We ran M08-HX on Te incorporated on the Se sublattice (site 1 of 2) in ordered HfS1.6Se0.4 (#156) (1-in-6 replacement) and found that its calculated maximum bandgap in the neighbourhood of the Fermi energy is 3.167 eV and its calculated energy separation between the highest filled and lowest empty states is 3.167 eV. Measurements on undoped HfS1.6Se0.4 (alloy, P-3m1) find a band gap of 1.73 eV (300 K, optical absorption edge). We ran r²SCAN on LaBi2AlO6 (#146) and found that its calculated maximum bandgap in the neighbourhood of the Fermi energy is 3.243 eV and its calculated energy separation between the highest filled and lowest empty states is 3.243 eV. When Zr2PtS6 (P-3m1) is calculated with PBEsol0, the calculated maximum bandgap in the neighbourhood of the Fermi energy is 1.792 eV and the calculated energy separation between the highest filled and lowest empty states is 1.792 eV. We ran r²SCAN on SrN6 (Fddd) and found that its calculated maximum bandgap in the neighbourhood of the Fermi energy is 4.113 eV and its calculated energy separation between the highest filled and lowest empty states is 4.113 eV. When Al incorporated on the Zn sublattice (site 3 of 6) in Zn6SeTe5 (#8) (1-in-18 replacement) is calculated with HSE06, the calculated maximum bandgap in the neighbourhood of the Fermi energy is 1.806 eV and the calculated energy separation between the highest filled and lowest empty states is 0.000 eV. We ran r²SCAN on S incorporated on the O sublattice (10-fold site) in alpha-strontium uranate (2.08% S-doped) and found that its calculated maximum bandgap in the neighbourhood of the Fermi energy is 1.884 eV and its calculated energy separation between the highest filled and lowest empty states is 1.884 eV. When a neutral vacant Se site (site 1 of 3) in MgZn5S3Se3 (#8) (periodic cell with 36 atoms) is calculated with TASK, the calculated maximum bandgap in the neighbourhood of the Fermi energy is 2.953 eV and the calculated energy separation between the highest filled and lowest empty states is 2.953 eV. When CaInGaF6 (#149) is calculated with GGA-PBEsol, the calculated maximum bandgap in the neighbourhood of the Fermi energy is 3.641 eV and the calculated energy separation between the highest filled and lowest empty states is 3.641 eV.